Simulation summary

1. Zn4SeTe3 (R3m): PET-OMat-S (machine-learned potential) V/N 28 Å³/atom
2. AsCo4Ni4P3 (I4mm), 2.5 GPa: DFT-r2SCAN V/N 11 Å³/atom
3. antifluorite Li2O, [110] axis strained uniaxially by +2.4%: PET-OMAD-S (machine-learned potential) V/N 8 Å³/atom [measured: unstrained Li2O (Fm-3m): volume 8.18 Å³/atom (diffraction)]
4. CoPtSi2 (Pmc21): r2SCAN+rVV10 V/N 13 Å³/atom
5. O6Ti2Zr (Cm), 7.5 GPa: DFT-PBEsol V/N 11 Å³/atom
6. CaHg3La2 (P4/mmm): DFT-r2SCAN V/N 29 Å³/atom
7. Mg2S3SeZn2 (Pm), [010] axis strained uniaxially by -1.6%: PET-MAD-S 1.6 (machine-learned potential) V/N 22 Å³/atom
8. TiV2N (P4/nmm): DFT-PBEsol V/N 11 Å³/atom
9. AlIn2N4Sc (R-3m): PET-OMAD-S (machine-learned potential) V/N 11 Å³/atom
10. PdPtS8Sn2 (P-1), biaxially strained by +1.2% in the (100) plane: rVV10 V/N 22 Å³/atom
11. Al6MoTi4W (C2/m): PET-OMat-S (machine-learned potential) V/N 16 Å³/atom
12. MnNb2 (I4/mmm): DFT-PBEsol V/N 15 Å³/atom
13. ordered Hf0.5Zr1.5Pd (P4mm): DFT-r2SCAN V/N 20 Å³/atom
14. L21 Co2ScSn: DFT-PBEsol V/N 14 Å³/atom [measured: volume 14.81 Å³/atom (diffraction)]
15. Ga2IrLaRu (I-4m2): BLYP V/N 20 Å³/atom
16. ordered Zr0.25Ti0.75 (Pm-3m): PET-OMAD-S (machine-learned potential) V/N 18 Å³/atom
17. Br3CaK (Cmcm): mBEEF V/N 33 Å³/atom
18. BiP4Sb3Se4 (P1): MACE-MPA-0+D3(BJ) (machine-learned potential) V/N 26 Å³/atom
19. Cs2PbSb2 (Ibam): DFT-HSE06 V/N 50 Å³/atom
20. CdScSe2 (R-3m): DFT-HSE06 V/N 23 Å³/atom
21. Li7Ni (Fm-3m): MS-B86bl V/N 17 Å³/atom
22. CdCu2O4Zn (P-42m): HSEsol V/N 11 Å³/atom
23. AgAs2Sc3Se2 (P-4m2): SevenNet-l3i5 (machine-learned potential) V/N 29 Å³/atom
24. AlGaS4Sr (P4/nbm): BLYP V/N 26 Å³/atom
25. CuNb2Pt (C2/m): HISS V/N 15 Å³/atom
26. AsCNbTi (P63mc): r2SCAN-L V/N 14 Å³/atom
27. H6InLiRu (P312): DFT-PBEsol V/N 10 Å³/atom
28. As3Ga3InSb (Amm2), 1 GPa: r2SCAN+D3(BJ) V/N 25 Å³/atom
29. Hf2ZrNbN4 (P-6m2): DFT-PBEsol V/N 11 Å³/atom
30. LaPtGa2Al (Imm2): DFT-PBEsol V/N 20 Å³/atom
31. Ge2NbTaZr2 (Immm), biaxially strained by -3% in the (001) plane: DFT-HSE06 V/N 18 Å³/atom
32. AlGa4In2N7 (Imm2): DFT-PBEsol V/N 12 Å³/atom